Computed values

## ordered W0.75Mo0.25O3 (space group Cm, #8)
CHGNet 0.3.0 (machine-learned potential) results
lowest ω_opt(Γ) (< 0 if imaginary): 47.40 cm^-1

## BiSbTe3, nanosheet, +3.2% in-plane biaxial strain
DFT (LDA) results
strain-induced change in total energy: 15.44 meV/atom
avg. in-plane σ2D (tension > 0): 2.283 N/m

## AlGaPSb (space group Pmm2, #25)
DFT-PBEsol results
remark: doubtful: the gap is so narrow that the bands may be inverted
electron band mass: 0.15 m₀

## CoPtNi (space group Imm2)
DFT-PBE results
computed band gap: 0.00 eV

## ordered TlCl0.5I0.5 (space group Amm2, #38)
DFT-PBEsol results
remark: without LO-TO splitting
top zone-centre optical mode: 111 cm^-1

## GeS2, nanosheet, uniaxial ΔL/L0 = +3% along the in-plane direction orthogonal to a shortest lattice vector
WC results
E_vac − E_VBM: 5.58 eV

## Ni2Sc2Sn (space group P4/mbm, #127), uniaxial [001] strain of +1.5%
DFT-PBE results
mean atomic volume: 17.3 Å³ per atom
expt.: unstrained Ni2Sc2Sn (P4/mbm): volume 17.00 Å³/atom (diffraction)

## CaClF (space group F-43m, #216)
HSE06@PBE results
computed smallest valence-to-conduction band gap at the same k-point: 8.441 eV

## O5TiW (space group I4mm, #107)
PET-OMat-S (machine-learned potential) results
mean atomic volume: 18.0 Å³ per atom

## HfSi6Ti5 (space group Pmmm, #47)
DFT-PBEsol results
density of states within about 0.4 eV of the Fermi energy: 0.588 states/eV per atom

## ordered Sn0.5Ge0.5Se (space group Cm, #8)
PET-OMat-S (machine-learned potential) results
E_form: -0.33 eV/atom

## S8Se2Sn4Zr (space group P3m1, #156)
optB88-vdW results
remark: doubtful: it includes the strain energy of another functional's geometry
E_form: -0.67 eV/atom

## STe2Zn3 (space group Cm, #8), (010)-plane biaxial strain: +3%
PET-OMat-S (machine-learned potential) results
mean atomic volume: 27.3 Å³ per atom

## Hf2O6Sn (space group P-3m1, #164)
DFT-PBE results
computed smallest valence-to-conduction band gap at the same k-point: 3.171 eV

## MoS3TeV (space group P3m1, #156)
DFT (LDA) results
remark: doubtful: the average over energy may be far from the value at the Fermi level itself, and can even change the other way
density of states within about 0.2 eV of the Fermi energy: 0.565 states/eV per atom
spin polarization near the Fermi level: -32.90 %

## AlNbO4 (space group P-4m2, #115)
MACE-MPA-0+D3(BJ) (machine-learned potential) results
mean atomic volume: 10.0 Å³ per atom

## Ge2InO6Ta (space group Fm-3m, #225)
MACE-MPA-0 (machine-learned potential) results
mean atomic volume: 13.6 Å³ per atom

## CuO (space group P42/mmc)
DFT-PBEsol results
E_form: -0.65 eV/atom
expt.: CuO (C2/c): formation enthalpy -157 kJ/mol (298 K)

## Bi2Sb2Te3Se3, sheet, +1.6% biaxial strain in its plane
r2SCAN+D3(BJ) results
conduction band minimum below the vacuum level: 5.02 eV

## Al2Ni (space group P-3m1, #164), uniaxial [0001] strain of -1.6%
EAM (force field) results
mean atomic volume: 13.3 Å³ per atom

## ordered InP0.5As0.5 (space group R3m, #160)
PBE0 results
computed band gap: 1.21 eV

## ordered Ta0.2Nb0.8N (space group Amm2, #38)
DFT-PBEsol results
mean atomic volume: 10.6 Å³ per atom

## corundum-type In2S3
DFT (LDA) results
lowest ω_opt(Γ) (< 0 if imaginary): 61.69 cm^-1

## AuSbSn8 (space group C222, #21), (100)-plane biaxial strain: +4.5%, cell clamped out of plane
DFT-PBE results
remark: doubtful
density of states within about 0.2 eV of the Fermi energy: 0.548 states/eV per atom
strain-induced change in total energy: 30.40 meV/atom